First-principles data

Q: What does DFT (r2SCAN) give for rhombohedral HgBe3S3Se in R3m, no. 160 (under uniaxial strain of -1% in the [11-20] direction)?
A: The lattice constant a is 3.642 Å, the lattice constant c is 36.85 Å, the density is 4.772 g/cm³, the mean distance to the nearest neighbour is 2.145 Å, the shortest distance from S to its first shell of neighbours is 2.059 Å and the longest distance from S to its first shell of neighbours is 2.215 Å.

In experiments on Al2Si4O11 (P-1), a = 5.191 Å (powder X-ray diffraction, on the paper's own axes).
Task: estimate the rVV10 result for dehydroxylated pyrophyllite (Al2Si4O11).
Answer: lattice constant a 5.230 Å, lattice constant b 5.236 Å, lattice constant c 9.475 Å, density 2.537 g/cm³, mean distance to the nearest neighbour 1.645 Å and mean distance from Si to its 4 nearest neighbours 1.638 Å

Task: estimate the DFT (r2SCAN) result for trigonal In2AlN3 in P3m1, no. 156 (biaxially strained by -3% in the (0001) plane).
Answer: lattice constant a 3.279 Å, lattice constant c 8.527 Å, density 6.245 g/cm³, mean distance to the nearest neighbour 1.995 Å, shortest distance from N to its first shell of neighbours 1.849 Å and longest distance from N to its first shell of neighbours 2.177 Å

Measurements on unstrained TiN (Fm-3m) find a density of 5.43 g/cm³ (theoretical density). Measurements on unstrained TiN (cubic, Fm-3m) find a = 4.24 Å (298 K).
Q: What does DFT (r2SCAN) give for titanium mononitride (biaxially strained by -2% in the (111) plane)?
A: The lattice constant a is 4.195 Å, the density is 5.570 g/cm³, the mean distance to the nearest neighbour is 2.098 Å, the shortest distance from N to its first shell of neighbours is 2.098 Å, the longest distance from N to its first shell of neighbours is 2.098 Å and the strain normal to the (111) plane is 1.322 %.

Task: estimate the DFT (r2SCAN) result for orthorhombic lithium superoxide in Immm, no. 71.
Answer: lattice constant a 3.803 Å, lattice constant b 4.905 Å, lattice constant c 5.808 Å, density 2.387 g/cm³ and mean distance to the nearest neighbour 1.597 Å

Task: estimate the hybrid DFT (HSE06) result for trigonal MgHg2Zn3Te6 in P3m1, no. 156 (under uniaxial strain of -3.6% in the [0001] direction).
Answer: lattice constant a 4.517 Å, lattice constant c 21.30 Å, density 6.123 g/cm³, mean distance to the nearest neighbour 2.693 Å, shortest distance from Hg to its first shell of neighbours 2.786 Å and longest distance from Hg to its first shell of neighbours 2.792 Å

Task: estimate the DFT (r2SCAN) result for orthorhombic AlBN2 in Pmc2_1, no. 26.
Answer: lattice constant a 2.825 Å, lattice constant b 5.003 Å, lattice constant c 4.554 Å, density 3.395 g/cm³ and mean distance to the nearest neighbour 1.659 Å

Measurements on LaNiO3 (perovskite, R-3c) find a density of 7.212 g/cm³ (from unit-cell volume).
Q: What does DFT (r2SCAN) give for orthorhombic LaNiO3 in Imma, no. 74?
A: The lattice constant a is 5.381 Å, the lattice constant b is 7.574 Å, the lattice constant c is 5.454 Å, the density is 7.339 g/cm³, the mean distance to the nearest neighbour is 2.026 Å and the mean distance from Ni to its 6 nearest neighbours is 1.922 Å.

Task: estimate the DFT (r2SCAN) result for orthorhombic Sc2CdGa in Immm, no. 71.
Answer: lattice constant a 4.850 Å, lattice constant b 4.852 Å, lattice constant c 6.861 Å, density 5.596 g/cm³, mean distance to the nearest neighbour 2.970 Å and mean distance from Cd to its 8 nearest neighbours 2.971 Å

Task: estimate the DFT (r2SCAN) result for CoPdNi2 in R3m (+1.2% biaxial strain in the (0001) plane).
Answer: lattice constant a 2.609 Å, lattice constant c 24.50 Å, density 9.754 g/cm³, mean distance to the nearest neighbour 2.476 Å, shortest distance from Co to its first shell of neighbours 2.431 Å and longest distance from Co to its first shell of neighbours 2.609 Å

Measurements on FeAs2 (Pnnm) find a = 5.3, b = 5.984, c = 2.882 Å (diffraction, on the paper's own axes). Measurements on FeAs2 (loellingite, Pnnm) at ambient pressure find a density of 7.48 g/cm³ (298 K).
Q: What does DFT (r2SCAN) give for orthorhombic iron diarsenide in Pnnm, no. 58 (at p = 4 GPa)?
A: The lattice constant a is 5.217 Å, the lattice constant b is 5.916 Å, the lattice constant c is 2.840 Å, the density is 7.792 g/cm³, the mean distance to the nearest neighbour is 2.337 Å and the shortest distance from Fe to its first shell of neighbours is 2.337 Å.

Task: estimate the DFT (r2SCAN) result for orthorhombic ZrPdZnIn in Imm2, no. 44.
Answer: lattice constant a 4.642 Å, lattice constant b 4.643 Å, lattice constant c 6.592 Å, density 8.833 g/cm³, mean distance to the nearest neighbour 2.846 Å and mean distance from Pd to its 8 nearest neighbours 2.847 Å

Task: estimate the DFT (r2SCAN) result for tetragonal BaAuIn3 in I4mm, no. 107 (biaxially strained by +1% in the (110) plane).
Answer: lattice constant a 4.815 Å, lattice constant c 12.17 Å, density 7.995 g/cm³, mean distance to the nearest neighbour 2.964 Å, shortest distance from Ba to its first shell of neighbours 3.621 Å and longest distance from Ba to its first shell of neighbours 3.959 Å

Task: estimate the DFT (r2SCAN) result for orthorhombic SrPbHf2O6 in Imm2, no. 44 (under uniaxial strain of -1% in the [001] direction).
Answer: lattice constant a 5.828 Å, lattice constant b 8.164 Å, lattice constant c 5.781 Å, density 9.029 g/cm³, mean distance to the nearest neighbour 2.171 Å and shortest distance from Pb to its first shell of neighbours 2.606 Å

Task: estimate the DFT (r2SCAN) result for tetragonal Co2HfSi2 in I4/mmm, no. 139 (biaxially strained by -2% in the (110) plane).
Answer: lattice constant a 3.686 Å, lattice constant c 9.363 Å, density 9.210 g/cm³, mean distance to the nearest neighbour 2.320 Å, shortest distance from Hf to its first shell of neighbours 2.805 Å and longest distance from Hf to its first shell of neighbours 2.979 Å

Q: What does DFT (r2SCAN) give for cubic Cu6SnWSe8 in F-43m, no. 216?
A: The lattice constant a is 11.29 Å, the density is 6.068 g/cm³, the mean distance to the nearest neighbour is 2.420 Å and the mean distance from Se to its 4 nearest neighbours is 2.435 Å.

Q: What does DFT (r2SCAN) give for trigonal CaAl2C2 in P-3m1, no. 164 (at p = 2 GPa)?
A: The lattice constant a is 3.445 Å, the lattice constant c is 6.220 Å, the density is 3.066 g/cm³, the mean distance to the nearest neighbour is 2.172 Å, the shortest distance from C to its first shell of neighbours is 2.045 Å and the longest distance from C to its first shell of neighbours is 2.150 Å.

Q: What does DFT (r2SCAN) give for trigonal ZrCo2P2 in P-3m1, no. 164 (at p = 4.5 GPa)?
A: The lattice constant a is 3.615 Å, the lattice constant c is 6.005 Å, the density is 6.621 g/cm³, the mean distance to the nearest neighbour is 2.257 Å, the shortest distance from Co to its first shell of neighbours is 2.157 Å and the longest distance from Co to its first shell of neighbours is 2.177 Å.

Experimentally, LiO (P63/mmc) has a density of 2.3 g/cm³.
Task: estimate the DFT (r2SCAN) result for hexagonal lithium peroxide in P-6m2, no. 187.
Answer: lattice constant a 3.096 Å, lattice constant c 3.940 Å, density 2.330 g/cm³, mean distance to the nearest neighbour 1.787 Å and mean distance from Li to its 6 nearest neighbours 2.050 Å

Task: estimate the DFT (PBEsol) result for tetragonal La4Cu4O4SSe3 in P4mm, no. 99.
Answer: lattice constant a 5.658 Å, lattice constant c 8.564 Å, density 6.921 g/cm³ and mean distance to the nearest neighbour 2.376 Å

Q: What does DFT (r2SCAN) give for WSe3 in Pm-3m?
A: The lattice constant a is 4.915 Å, the density is 5.883 g/cm³, the mean distance to the nearest neighbour is 2.458 Å and the mean distance from Se to its 2 nearest neighbours is 2.458 Å.

Task: estimate the hybrid DFT (HSE06) result for rhombohedral LiAgF2 in R-3m, no. 166.
Answer: lattice constant a 3.024 Å, lattice constant c 18.71 Å, density 5.137 g/cm³ and mean distance to the nearest neighbour 2.047 Å

Task: estimate the DFT (r2SCAN) result for Ca2Al3 in Fdd2.
Answer: lattice constant a 10.18 Å, lattice constant b 15.76 Å, lattice constant c 6.102 Å, density 2.187 g/cm³ and mean distance to the nearest neighbour 2.853 Å

When unstrained ZrS2 (hexagonal, P-3m1) is measured, the density is 3.87 g/cm³.
Q: What does HSE06+D3 give for hexagonal zirconium(IV) sulfide in P6_3mc, no. 186 (biaxially strained by -3% in the (0001) plane)?
A: The lattice constant a is 3.553 Å, the lattice constant c is 12.28 Å, the density is 3.845 g/cm³, the mean distance to the nearest neighbour is 2.533 Å, the shortest distance from S to its first shell of neighbours is 2.533 Å and the longest distance from S to its first shell of neighbours is 2.533 Å.

Experiment gives Lu2Te3 (orthorhombic, Fddd) a density of 7.8 g/cm³ (298 K).
Q: What does hybrid DFT (HSE06) give for monoclinic lutetium(III) telluride in P2_1/m, no. 11?
A: The lattice constant a is 7.511 Å, the lattice constant b is 4.297 Å, the lattice constant c is 10.80 Å, the density is 7.147 g/cm³, the mean distance to the nearest neighbour is 2.976 Å and the β of the conventional cell is 102.4 °.

Q: What does DFT (r2SCAN) give for tetragonal AgGaAl5 in P4/mmm, no. 123?
A: The lattice constant a is 3.957 Å, the lattice constant c is 7.829 Å, the density is 4.233 g/cm³ and the mean distance to the nearest neighbour is 2.729 Å.

Q: What does DFT (r2SCAN) give for Cs3KAu2AsP in Pm?
A: The lattice constant a is 6.479 Å, the lattice constant b is 6.627 Å, the lattice constant c is 6.840 Å, the density is 5.619 g/cm³, the mean distance to the nearest neighbour is 3.017 Å and the β of the conventional cell is 109.3 °.

Task: estimate the DFT (r2SCAN) result for rhombohedral Sc2PbTiO6 in R3, no. 146 (biaxially strained by +2.4% in the (0001) plane).
Answer: lattice constant a 5.567 Å, lattice constant c 14.29 Å, density 5.727 g/cm³, mean distance to the nearest neighbour 2.060 Å, shortest distance from Ti to its first shell of neighbours 1.956 Å and longest distance from Ti to its first shell of neighbours 2.068 Å

Measurements on Pt3Sn (Pm-3m) find a = 3.993 Å (ordered Cu3Au type).
Task: estimate the DFT (r2SCAN) result for L12 Pt3Sn in Pm-3m.
Answer: lattice constant a 4.025 Å, density 17.92 g/cm³ and mean distance to the nearest neighbour 2.846 Å

Task: estimate the DFT (r2SCAN) result for Pt2CuAl3 in P4/mmm.
Answer: lattice constant a 3.110 Å, lattice constant c 8.658 Å, density 10.60 g/cm³, mean distance to the nearest neighbour 2.622 Å and mean distance from Pt to its 14 nearest neighbours 2.815 Å

Task: estimate the DFT (r2SCAN) result for CaLaNiCu in Amm2 (-3% uniaxial strain along [001]).
Answer: lattice constant a 4.183 Å, lattice constant b 4.045 Å, lattice constant c 10.86 Å, density 5.442 g/cm³, mean distance to the nearest neighbour 2.761 Å and shortest distance from Ni to its first shell of neighbours 2.522 Å

Q: What does DFT (r2SCAN) give for Au2Al2Se3Te in C2 (at 4 GPa)?
A: The lattice constant a is 11.56 Å, the lattice constant b is 6.147 Å, the lattice constant c is 5.919 Å, the density is 7.272 g/cm³, the mean distance to the nearest neighbour is 2.433 Å and the shortest distance from Se to its first shell of neighbours is 2.380 Å.